Calculated properties

crystal & space group & case & method & remark & result & experiment \\
\hline
GeSi₇W₄ & #38 & In at the Si position (InSi) (site 1 of 5), 1 in 21 & r²SCAN & - & DOS within ~0.4 eV of E_F 0.175 states/eV per atom & - \\
MoNbW₂ & #12 & neutral Nb on the Mo site (NbMo), 32-atom cell, from the pure elements & GGA-PBE & doubtful & E_form -0.05 eV & - \\
AlSb & - & neutral Sb on the Al site (SbAl), 32-atom cell & r²SCAN & - & theoretical maximum bandgap in the neighbourhood of the Fermi energy 0.524 eV; theoretical E_LUMO − E_HOMO 0.524 eV & undoped AlSb (sphalerite, F-43m): band gap 1.58 eV (300 K, indirect) \\
AsB₂GaSb₂ & #156 & Si at the B position (SiB) (next to 3 As and 1 Sb), 1 in 8 & LDA & doubtful: it includes the strain energy of another functional's geometry & substitutional energy -0.37 eV & - \\
InN₄Sc₂Y(1 0 0) & #139 & 4.6 Å film & RPBE & - & electron affinity χ 1.72 eV & - \\
LaTe3 & Cmcm & sheet, 2 layers & PBE+D3 & - & work function Φ 5.17 eV & LaTe3 (Cmcm): work function 4.7 eV (film, 20 nm, (010) face, Kelvin probe force microscopy immediately after exfoliation) \\
L10 AuPd & - & - & r²SCAN & - & ΔH_mix from the Fm3̄m end members Pd and Au -101.7 meV atom⁻¹ & - \\
Mg₂O₈Zr₃ & #186 & neutral O vacancy defect (VO) (next to 1 Mg and 3 Zr), 26-atom cell, from the pure elements & GGA-PBE & - & E_form 6.81 eV & - \\
Na2MnCoAs2 & P-4m2 & neutral Na interstitial, 24-atom cell, from the pure elements & GGA-PBE & doubtful & E_form 1.58 eV & - \\
CrCuF₄(1 0 0) & #65 & 10.1 Å film & GGA-PBE & doubtful & net magnetic moment μ 0.62 μB per atom & - \\
Br₄Cd₃F₂(1 0 0) & #139 & 4.1 Å film & PBE+D4 & doubtful: it includes the strain energy of another functional's geometry & surface energy per unit area 0.24 J/m² & - \\
BiBrO₄Sc₂(1 0 1) & #123 & 7.2 Å film & GGA-PBE & - & ionization potential (IP) 5.39 eV & - \\
Cu3Al & Pmmn & (100) surface, 4.2 Å film & PBEsol+D3(BJ) & - & DOS within ~0.2 eV of E_F 0.374 states/eV per atom & - \\
Cl₃Cr & - & 2D form & RPBE & - & largest atomic spin magnetic moment 2.913 Bohr magnetons & - \\
C₂N₄Nb₃Ta₃ & #8 & Si at the C position (SiC) (next to 4 Nb and 2 Ta), 25% Si & GGA-PBEsol & - & DOS within ~0.4 eV of E_F 0.369 states/eV per atom & - \\
Si₂Zr & #63 & neutral interstitial Zr (Zrᵢ), 30-atom cell, Si-rich & SevenNet-l3i5 (machine-learned potential) & - & E_form 4.61 eV & - \\
RhGe & - & (001) film, about 10 Å thick, with As for the outermost Ge & GGA-PBE & - & theoretical band-gap energy 0.00 eV & - \\
GeSi₇ & #160 & Mg at the Si position (MgSi) (site 1 of 7), 1 in 28 & PET-OMat-S (machine-learned potential) & - & substitutional energy 1.64 eV & - \\
Al₂AsP(112̄0) & #156 & 5.9 Å film & PBE+D4 & - & ionization potential (IP) 5.62 eV & - \\
Pt2SSe2Te & Cm & - & GGA-PBEsol & - & DOS within ~0.2 eV of E_F 0.264 states/eV per atom & - \\
Al2InGa3Sb6 & P31m & - & PET-OMAD-S (machine-learned potential) & - & volume per atom 29.7 Å^3/atom & - \\
AuVZn₂ & #123 & - & GGA-PBEsol & - & DOS within ~0.2 eV of E_F 0.598 states/eV per atom; mean Fermi velocity ⟨v_F⟩ 4.063 10⁵ m/s & - \\
K2NaAlAs2 & Ibam & (010) surface, 7.6 Å film & HSE06@PBE & - & theoretical band-gap energy 1.17 eV & - \\
delta-GaSe & P63mc & sheet, 1 layer & r2SCAN+D3(BJ) & - & cleavage energy 0.26 J/m² & - \\